BEEF-vdW predicts that TiTa₂SiC₄ (P3m1, trigonal) has a volume per atom of 13.0 Å³/atom. hybrid DFT (HSE06) predicts that BeZn₃Se₃Te (Pmm2, orthorhombic) has a volume per atom of 22.9 Å³/atom. DFT (PBEsol) predicts that GaAl₂BP₄ (R3m, rhombohedral) has a volume per atom of 18.1 Å³/atom. PET-OMAD-S (machine-learned potential) predicts that Ag5Sn (R32) has a volume per atom of 17.5 Å³/atom. hybrid DFT (HSE06) predicts that SrCuPtGe₂ (strontium copper platinum germanide) (I-4m2, tetragonal) has a volume per atom of 19.4 Å³/atom. HISS gives CoPtSi₄ (cobalt platinum silicide) (P4/mmm, tetragonal) a volume per atom of 13.7 Å³/atom. r2SCAN+D3(BJ) predicts that CsKZnO₂ (cesium potassium zinc oxide) (I4mm, tetragonal) has a volume per atom of 23.3 Å³/atom. DFT (PBEsol) predicts that MgZn3SeS2Te (Amm2) has a volume per atom of 22.9 Å³/atom. hybrid DFT (HSE06) gives ordered Cd₀.₇₅Hg₀.₂₅Se (R3m, rhombohedral) a volume per atom of 29.1 Å³/atom. PET-MAD-S 1.6 (machine-learned potential) gives Mo₂SiP (Pmn2₁, orthorhombic) a volume per atom of 14.6 Å³/atom. r2SCAN+D3(BJ)-ATM gives HfGeO₄ (hafnium germanate) (I4₁/amd, tetragonal) a volume per atom of 11.6 Å³/atom. In the lab, HfGeO4 (I41/a) shows a volume of 10.34 Å³/atom (diffraction). HSE03 gives ordered Sr₀.₅Ca₀.₅N₂ (C2, monoclinic) (+2% uniaxial strain along [010]) a volume per atom of 14.3 Å³/atom.